Simulation summary

[vdW-DF-cx] Ni2NbSn (Fm-3m): formation energy = -0.24 eV per atom
[DFT (PBE)] CdI2-type MgI2 (P-3m1): formation energy = -1.07 eV per atom [measured: formation enthalpy -87.5 kcal/mol (298 K)]
[vdW-DF-cx] AlB2-type manganese diboride: formation energy = -0.33 eV per atom [measured: formation enthalpy -94.2 kJ/mol (298 K)]
[DFT (PBEsol)] calcite-type iron(III) borate: formation energy = -1.82 eV per atom
[DFT-LDA] magnesium thioindate (Imma): formation energy = -0.88 eV per atom
[revPBE] Re4Si7 (Cm): formation energy = -0.39 eV per atom
[r²SCAN, corrected for spin-orbit coupling] PdPb2 (I4/mcm): formation energy = -0.19 eV per atom
[HSE06 hybrid DFT] Pd2In3 (P-3m1): formation energy = -0.65 eV per atom [measured: formation enthalpy -285 kJ/mol (at 300 K, by direct drop calorimetry)]
[HSE06, corrected for spin-orbit coupling] defect pyrochlore silver metaantimonate: formation energy = -1.01 eV per atom
[vdW-DF-cx] scheelite strontium tungsten oxide (I4_1/a): formation energy = -2.76 eV per atom [measured: formation enthalpy -1621.3 kJ/mol (298 K)]
[vdW-DF-cx] tetragonal iron monotelluride: formation energy = -0.03 eV per atom
[BEEF-vdW] Hf3Si2 (P4/mbm): formation energy = -0.78 eV per atom
[optB86b-vdW] boron subphosphide (R-3m): formation energy = -0.30 eV per atom [measured: formation enthalpy -129.7 kJ/mol (298 K, from white phosphorus; uncertainty up to 25 kcal/mol; assumed Debye temperature used, vapour equilibrium)]
[HSE06 hybrid DFT] Heusler Pd2TiSn (Fm-3m): formation energy = -0.73 eV per atom
[HSE06 hybrid DFT] parawollastonite-type cadmium metasilicate: formation energy = -2.23 eV per atom [measured: formation enthalpy -1189 kJ/mol, or -2.465 eV/atom (monoclinic, 298 K)]
[LAK] δ′-LiAl3 (Pm-3m): formation energy = -0.08 eV per atom
[r2SCAN meta-GGA] alpha-dibismuth trimolybdenum dodecaoxide: formation energy = -1.92 eV per atom
[vdW-DF-cx] cubic europium titanium oxide: formation energy = -3.34 eV per atom
[HSEsol] sodium nitrite (Imm2): formation energy = -0.91 eV per atom [measured: formation enthalpy -0.92929 eV/atom (298 K)]
[revPBE+D3] delafossite copper(I) ferrite: formation energy = -0.76 eV per atom [measured: formation enthalpy -122.5 kcal/mol, or -1.328 eV/atom (298 K)]
[AM05] K2EuGeSe5 (P2_1/c): formation energy = -1.03 eV per atom
[r²SCAN+rVV10, corrected for spin-orbit coupling] sillenite Bi12TiO20: formation energy = -1.39 eV per atom
[r²SCANh] Li2Mo2O5(SeO3)2 (Pmn2_1): formation energy = -1.70 eV per atom
[DFT-LDA] 1T-ZrSe2 (P-3m1): formation energy = -1.35 eV per atom
[r²SCAN+D3] CsCl-type CsI (Pm-3m): formation energy = -1.80 eV per atom [measured: formation enthalpy -337 kJ/mol, or -1.75 eV/atom (298 K)]
[r²SCAN0] B2 YRh: formation energy = -1.09 eV per atom [measured: formation enthalpy -152 kJ/mol, or -0.789 eV/atom (298 K, high temperature calorimetry)]
[r²SCAN+D4] 1T-hafnium(IV) telluride (P-3m1): formation energy = -0.99 eV per atom
[r2SCAN meta-GGA] FePS3 (C2/m): formation energy = -0.41 eV per atom
[BLYP] Sm2Mn3Sb4S12 (C2/m): formation energy = -0.79 eV per atom
[DFT (PBEsol)] Na2CdGe2S6 (Cc): formation energy = -0.68 eV per atom
[PBE+D3] IrSi3 (P63mc): formation energy = 0.03 eV per atom
[PET-OMat (a learned potential that was trained on PBE), at its own relaxed structure and not DFT's] tantalum(V) chloride (C2/m): formation energy = -1.35 eV per atom [measured: formation enthalpy -859 kJ/mol (monoclinic, 298 K)]